Calculated properties

r2SCAN meta-GGA run on scandium orthoaluminate (space group P63cm) finished: density = 3.89 g/cm³, energy above competing phases = 12 meV/atom, cohesive energy = 6.80 eV/atom [observed: ScAlO3 (perovskite, Pnma): density 4.28 g/cm³]
the Bethe-Salpeter equation for an X-ray absorption spectrum (on r2SCAN's bands) run on Tb2CF2 (space group P-3m1) finished: cross-section at the first peak of the C K edge by the Bethe-Salpeter equation = 2.40 Mb
derived from HSE06, and from the Bethe-Salpeter equation (on r2SCAN's bands, from G0W0's gap), with any spin-orbit correction run on Cs2TiGe3O9 (space group P63/m) finished: photon energy of the first bright exciton, with its try's spin-orbit shift = 4.63 eV
r2SCAN meta-GGA run on Ga2Co4FeV (space group P4/mmm) finished: shear modulus = 103 GPa, Young's modulus = 263 GPa
perturbation theory (r2SCAN) run on stishovite (silicon(IV) oxide) (space group P42/mnm) finished: electronic permittivity, as AMSET was given it = 3.3
TASK run on AgAsO2 (space group C2) finished: calculated excess of the least direct gap over the band gap in TASK = 0.22 eV
HSE06 hybrid DFT run on strontium hexafluorozirconate (space group Cmme) finished: calculated band gap = 8.72 eV
HSE06 hybrid DFT run on RbBe2(BO3)F2 (space group R32) finished: calculated least direct gap = 8.16 eV [observed: optical gap 8.18 eV (UV absorption edge)]
r2SCAN+rVV10 run on SnSiO3 (space group P2/c) finished: bulk modulus = 49 GPa
r2SCAN+U run on Ge2VO6 (space group C2/c) finished: volume = 12.6 Å³ per atom
Boltzmann equation in r2SCAN+D4 run on GeS2 (space group P42/nmc) finished: share of the lattice thermal conductivity that is tunnelling between modes at 300 K by the Boltzmann equation in r2SCAN = 1.00 %, mean lattice thermal conductivity at 300 K by the Boltzmann equation in r2SCAN = 26.28 W/(m K), mean width of the phonons, as a share of their frequency, in r2SCAN with dispersion forces at 300 K = 0.8 %, lattice thermal conductivity in its worst direction at 300 K by the Boltzmann equation in r2SCAN = 1.13 W/(m K), ratio of the lattice thermal conductivity in r2SCAN with dispersion forces at 300 K in the best direction to that in the worst = 34.5
Boltzmann equation in r2SCAN+rVV10, with Zn's mass set to 24.3 run on ZnMg2O3 (space group P-3m1), temperature: 300, mass of: Zn, mass: 24.3 finished: share of the lattice thermal conductivity that is tunnelling between modes at 300 K by the Boltzmann equation in r2SCAN, with one element's mass changed = 2.64 %, share of the heat-carrying phonons' scattering that is by four-phonon collisions at 300 K by the Boltzmann equation in r2SCAN, with one element's mass changed = 11.2 %, free path beyond which half of the heat is carried at 300 K by the Boltzmann equation in r2SCAN, with one element's mass changed = 21.6 nm, lattice thermal conductivity along a at 300 K by the Boltzmann equation in r2SCAN, with one element's mass changed = 27.86 W/(m K), lattice thermal conductivity along b at 300 K by the Boltzmann equation in r2SCAN, with one element's mass changed = 27.86 W/(m K), lattice thermal conductivity along c at 300 K by the Boltzmann equation in r2SCAN, with one element's mass changed = 22.96 W/(m K)
harmonic phonons in HSE06 (as a correction to r2SCAN's) run on zircon-type scandium orthovanadate finished: mean phonon frequency by HSE06 = 405 cm⁻¹, zero-point energy by HSE06 = 75.3 meV per atom, lowest phonon among the waves that double the cell (negative if imaginary) by HSE06 = 78 cm⁻¹, top of the phonon spectrum by HSE06 = 1005 cm⁻¹, mean force constant of O by HSE06 = 258 N/m, mean frequency of O's phonons by HSE06 = 440 cm⁻¹
harmonic phonons in HSE06 (as a correction to r2SCAN's, with PBEsol+U's Born charges) run on TiMnCa4O8 (space group Cmmm) finished: highest phonon at Γ without the LO shift by HSE06 = 902 cm⁻¹, most imaginary phonon (negative, or 0 if there is none) by HSE06 = -112 cm⁻¹, lowest optical phonon at Γ (negative if imaginary) by HSE06 = -112 cm⁻¹, lowest phonon among the waves that double the cell (negative if imaginary) by HSE06 = -112 cm⁻¹, highest phonon by HSE06 = 903 cm⁻¹
DFT-LDA run on NiY4S3 (space group R-3m) finished: net moment = 0.00 μB per atom
HSE06+D3 run on As2SO6 (space group P21212) finished: volume = 14.0 Å³ per atom [observed: volume 14.31 Å³/atom (diffraction)]